Formula; Symmetry; Case; Theory; Remark; Result; measured
triclinic BGdO3; P-1; -; r2SCAN; -; bulk modulus 105 GPa; BGdO3 (monoclinic pseudo-vaterite, C2/c): bulk modulus = 170 GPa (nanostructure, 300 K, synchrotron powder XRD in diamond anvil cell)
tetragonal AlCrF6Na; P42nm; -; r2SCAN+U; the magnetic order is undecided; magnetization M 0.44 μB per atom; -
triclinic Rh4Sb9Te4Y13; P-1; -; r2SCAN; -; calculated energy band gap 0.00 eV; -
Mn3Zn2; P4/mmm; -; r2SCAN; -; "density 6.87 g/cc; decomposition energy ΔE_d (compound minus competing phases) 3 meV per atom; cohesion energy 2.62 eV/atom; DOS at E_F 0.48 per eV per atom"; -
CsPrPt2; R-3m; -; HSE06; 4f levels left out; calculated E_g^dir 0.33 eV; -
monoclinic H3O5V2; Cm; -; r2SCAN; -; "maximum local magnetic moment 1.29 Bohr magnetons; energy gain of the FM state over the most stable alternative spin configuration -8.3 meV per magnetic atom"; -
orthorhombic I2N2TiZr; Pmmn; non-spin-polarized; r2SCAN+rVV10; -; formation energy from the elements -1.51 eV/atom; -
K2NiF5; Cmmm; -; r2SCAN+U; -; density 3.17 g/cc; -
tetragonal GaZr2; I4/mcm; -; r2SCAN; -; "density 6.86 g/cc; decomposition energy ΔE_d (compound minus competing phases) -13 meV per atom; cohesion energy 5.27 eV/atom; DOS at E_F 0.85 per eV per atom"; -
monoclinic F6K2Zr; C2/c; -; r2SCAN; -; magnetization M 0.00 μB per atom; -
CoAlSi; Pnma; -; r2SCAN; -; formation energy from the elements -0.32 eV/atom; -
cubic Ce4Rh12Si; Im-3m; -; r2SCAN; -; "density 10.81 g/cc; decomposition energy ΔE_d (compound minus competing phases) -6 meV per atom; cohesion energy 5.80 eV/atom; DOS at E_F 0.94 per eV per atom"; -
tetragonal In8PdZr2; P4/mmm; non-spin-polarized; r2SCAN; -; "density 8.20 g/cc; cohesion energy 3.47 eV/atom; DOS at E_F 0.375 per eV per atom"; -
tetragonal N2RuSr2; I4/mmm; -; r2SCAN; -; formation energy from the elements -0.61 eV/atom; -
rhombohedral CuI6LiPd; R3; -; r2SCAN+rVV10; -; atomic volume 30.9 Å³/atom; -
rhombohedral PbSnTe2; R-3m; -; HSE06; -; calculated E_g^dir 0.66 eV; -
beta-NaFeO2-type InLiS2; -; -; DD-RSH-CAM with spin-orbit coupling; -; calculated energy band gap 4.09 eV; band gap = 3.57 eV (orthorhombic)
monoclinic Hg2O4W; P2/c; -; HSE06; -; calculated energy band gap 2.79 eV; -
rhombohedral NbRu2Ti; R-3m; -; PBE; -; calculated energy band gap 0.00 eV; -
tetragonal FeO6OsSr2; I4/m; -; r2SCAN; -; resultant moment per magnetic site with spin orientations relaxed 0.00 Bohr magnetons; -
tetragonal MgP2Ru2; I4/mmm; -; PBE; -; atomic volume 15.1 Å³/atom; -
cubic Hf2OsTc; Fm-3m; species: InSb; r2SCAN; -; "energy given off on taking up solid InSb 0 eV per formula unit of InSb; first-step InSb uptake by mass 0.0 %"; -
tetragonal MnO6TaW; P42nm; -; r2SCAN+U; -; density 8.16 g/cc; -
orthorhombic CrLi2O3; Immm; -; r2SCAN+U, harmonic; -; "minimum Γ-point optical phonon frequency using r2SCAN with a Hubbard U correction (imaginary modes negative) 234 cm^-1; r2SCAN+U maximum zone-center phonon frequency without the nonanalytic correction 628 cm^-1; minimum phonon frequency over cell-doubling q-points calculated with r2SCAN+U (negative values indicate imaginary modes) 100 cm^-1; largest imaginary phonon frequency (r2SCAN+U, reported as negative, 0 if none) 0 cm^-1; highest r2SCAN+U phonon frequency 684 cm^-1; centroid of the r2SCAN+U phonon DOS 396 cm^-1"; -
cubic perovskite F3NiTl; -; -; r2SCAN+U fit to orders, Monte Carlo; -; T_N from exchange constants fitted to spin-configuration energies 160 K; -
orthorhombic N2SnZn; Pna21; -; r2SCAN; -; atomic volume 13.5 Å³/atom; -
monoclinic O2PbRbTl; P21/c; -; r2SCAN+rVV10; -; formation energy from the elements -1.18 eV/atom; -
orthorhombic Cl4CrCs2; Cmce; -; r2SCAN+U; -; "density 3.36 g/cc; decomposition energy ΔE_d (compound minus competing phases) -23 meV per atom"; -
manganosite (MnO); -; -; DFT (HSE06); -; HSE06 generalized Kohn–Sham gap underlying the G₀W₀ calculation 2.89 eV; -
LiNbN2; Fdd2; -; r2SCAN+rVV10; -; magnetization M 0.00 μB per atom; -
tetragonal AgBiCl4; I41/a; -; r2SCAN+rVV10; -; atomic volume 25.1 Å³/atom; -
hexagonal MoN2Zn; P63mc; -; r2SCAN; -; magnetization M 0.00 μB per atom; -